Q: What does SCAN give for AuYSe2 (space group P3m1)?
A: The computed band gap is 0.00 eV.

Q: What does GLLB-SC give for MoS4W (space group P-6m2, no. 187) (at 6 GPa)?
A: The computed band gap is 0.80 eV.
When MoS4W (alloy, P63/mmc) at ambient pressure is measured, the band gap is 1.4 eV (photoluminescence at ambient conditions).

Q: What does PW91 give for palmierite-type Ba3Nb2O8 (space group R-3m) (+3% uniaxial strain along [1-100])?
A: The computed band gap is 4.62 eV.

Task: estimate the PBE result for wurtzite magnesium oxide.
Answer: computed band gap 3.08 eV
In experiments on MgO (Fm-3m), the band gap is 7.83 eV.

Q: What does r2SCAN give for Mg2O5Zn3 (space group Imm2, no. 44) (under biaxial strain of +1% in the (001) plane, other dimensions fixed)?
A: The computed band gap is 1.90 eV.
Experiment gives Zn0.6Mg0.4O (alloy, wurtzite, P63mc) an optical gap of 4.35 eV (film, 298 K, approximate, excitonic absorption edge, barrier layers, optical transmittance).

Task: estimate the r2SCAN result for BiSb3Se6 (space group R3m, no. 160) (under biaxial strain of -4.5% in the (0001) plane).
Answer: computed band gap 0.00 eV

Task: estimate the optB88-vdW result for NbWSn2S8 (space group Cm).
Answer: computed band gap 0.00 eV

Task: estimate the PBEsol result for HgY (space group Pm-3m, no. 221) (under biaxial strain of +1% in the (001) plane).
Answer: computed band gap 0.00 eV

Task: estimate the PW91 result for ScZnGaO4 (space group R3m).
Answer: computed band gap 2.48 eV

Q: What does r2SCAN give for beta-tridymite silica (space group P6_3/mmc, no. 194) (uniaxially strained by +2.4% along [11-20], zero transverse strain)?
A: The computed band gap is 5.96 eV.
Experiment gives unstrained SiO2 (phase not stated) a band gap of 9.0 eV (300 K).

Task: estimate the r2SCAN+D3(BJ) result for B5N6Sb (space group P3m1, no. 156).
Answer: computed band gap 0.00 eV

Task: estimate the AM05 result for Sc2O3 (scandium oxide) (space group R3m, no. 160) (at 4 GPa).
Answer: computed band gap 2.95 eV
As measured, Sc2O3 (cubic, Ia-3) at ambient pressure has a band gap of 6.0 eV.

Q: What does LDA give for wurtzite copper(I) chloride (space group P6_3mc, no. 186)?
A: The computed band gap is 0.48 eV.
As measured, CuCl (γ) has a band gap of 3.4 eV (direct).

Q: What does HSE06+SOC give for HgF2 (mercuric fluoride) (space group Fm-3m, no. 225)?
A: The computed band gap is 2.50 eV.

Task: estimate the GW (G0W0 from LDA) result for cubic tungsten trioxide (under biaxial strain of -1% in the (110) plane).
Answer: computed band gap 1.21 eV
Measurements on unstrained WO3 (P21/c) find a band gap of 2.6 eV (bulk).

Q: What does HSE06@PBE give for Bi2Cd3Cl8S2 (space group C2/m, no. 12)?
A: The computed band gap is 3.71 eV.

Task: estimate the BLYP result for a freestanding sheet of InBr3 (indium(III) bromide).
Answer: computed band gap 2.39 eV

Task: estimate the PBE result for CdO7PbSi2 (space group C2, no. 5).
Answer: computed band gap 1.09 eV

Task: estimate the PBE result for PbSnSeTe (space group P4/mmm) (at 2 GPa).
Answer: computed band gap 0.00 eV

Q: What does PBE give for Al8CoCuRh2 (space group Cmmm, no. 65) (under biaxial strain of -1% in the (100) plane)?
A: The computed band gap is 0.00 eV.

Task: estimate the r2SCAN result for Ni3Y (space group Pm-3m, no. 221).
Answer: computed band gap 0.00 eV

Q: What does HSE06@PBE give for Lu2Ge2O5 (space group P-3m1) (at 3 GPa)?
A: The computed band gap is 1.53 eV.

Q: What does HSE06 give for O4Pb3Sn (space group I4mm, no. 107) (under biaxial strain of +1.2% in the (001) plane)?
A: The computed band gap is 1.50 eV.

Q: What does PBE0@PBE give for cristobalite-type AlPO4 (space group I-4) (on the lattice of AlAsO4)?
A: The computed band gap is 8.15 eV.
Experimentally, unstrained AlPO4 (phase not stated) has an optical gap of 8.1 eV.

Task: estimate the HSE06 result for a sheet of CdMnCl4 (+2% uniaxial strain in its plane, at right angles to a shortest lattice vector, other dimensions held).
Answer: computed band gap 4.58 eV

Q: What does RPBE give for AlGa2InS6 (space group R3, no. 146)?
A: The computed band gap is 1.26 eV.

Q: What does r2SCAN give for BaZn (space group Pm-3m)?
A: The computed band gap is 0.00 eV.

Task: estimate the HSE06 result for MgCdTe2 (space group R3m).
Answer: computed band gap 2.18 eV

Task: estimate the GFN1-xTB (tight binding) result for C6PbSi5 (space group P3m1, no. 156).
Answer: computed band gap 1.63 eV

Task: estimate the PBEsol result for alpha-titanium (under biaxial strain of +1% in the (0001) plane, other dimensions fixed).
Answer: computed band gap 0.00 eV
In the lab, unstrained Ti (P63/mmc) shows a band gap of 0 eV (a metal, no gap).

Task: estimate the vdW-DF-cx result for Mo2SSe2Te (space group P21/m).
Answer: computed band gap 0.82 eV

Task: estimate the LDA result for Ba2BiNbO6 (space group P4/mmm, no. 123) (at 3 GPa).
Answer: computed band gap 0.00 eV
Experiment gives Ba2BiNbO6 (double perovskite, R-3) a band gap of 2.8 eV (film, 300 K, UV-vis-NIR absorption).